Simulation summary

Sr3Ag2Zn2P4 in P-3m1, #164 | PET-OMAD-S (machine-learned potential) | volume per atom: 21.5 Å3/atom
CrAu4Mg3 in I4/mmm | GGA-PBEsol (remark: not the ground state) | volume per atom: 16.9 Å3/atom
MoSn2 in Fddd, #70 | SG4 | volume per atom: 20.3 Å3/atom
InTeBr in C2/m | r2SCAN+D3(BJ) | volume per atom: 32.8 Å3/atom [experiment: InTeBr (P21/c): volume 34.31 Å³/atom (diffraction)]